Simulation summary

Task: estimate the GGA-PBEsol result for KMoO3 in Pm-3m (compare: mixture).
Answer: band gap calculated with the PBEsol functional 0.00 eV

Task: estimate the GGA-PBEsol result for tetragonal LaIrSi3 in I4mm (compare: mixture).
Answer: band gap calculated with the PBEsol functional 0.00 eV
Experimentally, LaIrSi3 (I4mm) has a band gap of 0 eV (a metal, no gap).

Task: estimate the GGA-PBEsol result for rhombohedral KNi4Sb2 in R-3m (compare: mixture).
Answer: band gap calculated with the PBEsol functional 0.00 eV

Q: What does GGA-PBEsol give for monoclinic Ba2Pt3O8 in C2/m (compare: mixture)?
A: The band gap calculated with the PBEsol functional is 0.78 eV.

Task: estimate the GGA-PBEsol result for trigonal NiScAsO6 in P312 (compare: mixture).
Answer: band gap calculated with the PBEsol functional 1.05 eV

Q: What does GGA-PBEsol give for Heusler Fe2TiSi (compare: mixture)?
A: The band gap calculated with the PBEsol functional is 0.35 eV.
Experimentally, Fe2TiSi (full Heusler L2_1, Fm-3m) has a band gap of 0.4 eV (film, 300 K, optical absorption).

Task: estimate the GGA-PBEsol result for tetragonal RbOH·2H2O in P4mm (compare: elements).
Answer: band gap calculated with the PBEsol functional 4.69 eV

Task: estimate the GGA-PBEsol result for monoclinic NaLi2AlF6 in Pc (compare: mixture).
Answer: band gap calculated with the PBEsol functional 7.70 eV